wurtzite-kesterite Ag2ZnSiS4, biaxially strained by +1.5% in the (010) plane by AM05 → computed E_g 1.7 eV [observed: unstrained Ag2ZnSiS4 (Pc): optical gap 3.28 eV (at an unstated temperature, by diffuse reflectance spectroscopy)]
cubic Ru3Pt (Pm-3m), with the lattice vectors of Fe3Pt by HSE06 → computed E_g 0.0 eV
2H delafossite CuAlO2, biaxially strained by +1.6% in the (10-10) plane by HSE06 → computed E_g 3.3 eV
rhombohedral InGaAl3Sb5 (R3m) by PBEsol (remark: doubtful: the gap is so narrow that the bands may be crossed or inverted) → computed E_g 0.1 eV
cubic RbVCl6 (F-43m) by HSE06 → computed E_g 2.1 eV
orthorhombic SiSSe (Cmmm) by DD-RSH-CAM → computed E_g 3.7 eV
tetragonal BaO2 (I4/mmm) by HSE06 → computed E_g 3.7 eV
orthorhombic GeSe (Pmmn) by TASK → computed E_g 0.6 eV [observed: GeSe (Pnma): band gap 1.08 eV (indirect)]
orthorhombic GaAlN2 (Pmmn), under biaxial strain of -3% in the (100) plane, other dimensions fixed by MN12-SX → computed E_g 4.3 eV
Pd2AuAgSn (P3m1) by optB88-vdW → computed E_g 0.0 eV
SrPbCu2O2Te2 (P3m1) by optB88-vdW → computed E_g 0.0 eV
SnSi3 (Cm), +3% biaxial strain in the (001) plane by r2SCANh → computed E_g 0.8 eV
tetragonal Ir2MnAl (P4/mmm) by HSE03 → computed E_g 0.0 eV
pyrite-type GeN2 by PBEsol → computed E_g 2.4 eV
triclinic RbLi2BiBr3Cl3 (P1) by HSE06 → computed E_g 4.5 eV
trigonal Mg2Pd3Sb (P-3m1), biaxially strained by +1.2% in the (0001) plane by HSE06 → computed E_g 0.0 eV
cubic antiperovskite Ca3GeO, [001] axis strained uniaxially by -0.75% by SCAN0 → computed E_g 1.3 eV [observed: unstrained Ca3GeO (Imma): band gap 0.8 eV (powder, diffuse reflectance)]
monoclinic Hg3Al3Sb3SO2 (Cm) by HSE06 → computed E_g 1.1 eV
orthorhombic TaNb2Co6Ga3 (Immm) by r2SCAN → computed E_g 0.0 eV
tetragonal Ga5PAs4 (I-4m2), biaxially strained by -1.6% in the (001) plane by DD-RSH-CAM → computed E_g 1.7 eV [observed: unstrained GaP0.2As0.8 (alloy, F-43m): band gap 1.65 eV (300 K, direct, electroreflectance)]
Cu2HgSiSSe3 (Cm) by HSE06 → computed E_g 1.2 eV
tetragonal Rb2HgF5 (P4/mmm), with the lattice vectors of Cs2HgF5 by HSE06 → computed E_g 0.0 eV
hexagonal YNi3Au2 (P6/mmm) by HISS → computed E_g 0.0 eV
trigonal Sn3PtS6Se2 (P3m1), [11-20] axis strained uniaxially by +2.4% by TM → computed E_g 0.2 eV
tetragonal Sc3TiAu4 (P4/mmm) by PBEsol → computed E_g 0.0 eV
tetragonal MgCd2S2Se (I-4m2) by HSE06 → computed E_g 2.4 eV
rhombohedral SiH (R-3m) by HSE06+D3 → computed E_g 2.9 eV
tetragonal Bi2OS2 (P4/nmm), biaxially strained by +1% in the (001) plane by DSH+SOC → computed E_g 0.6 eV [observed: unstrained Bi2OS2 (tetragonal layered, CeOBiS2 type, P4/nmm): band gap 0.99 eV (powder, diffuse reflectance)]
monoclinic ZrS3 (P21/m), [010] axis strained uniaxially by -1.5% by r2SCAN+D3(BJ) → computed E_g 1.3 eV [observed: unstrained ZrS3 (ZrSe3 type, P21/m): optical gap 2.2 eV (optical absorption)]
hexagonal InGa2P3 (P63mc) by LDA → computed E_g 0.9 eV
cubic AuIn2 (Fm-3m), under uniaxial strain of +1.6% in the [111] direction, other dimensions fixed by PBEsol+SOC → computed E_g 0.0 eV [observed: unstrained AuIn2 (Fm-3m): band gap 0 eV (a metal, no gap)]
trigonal GaSb3As4 (P-3m1) by HSE12s → computed E_g 0.0 eV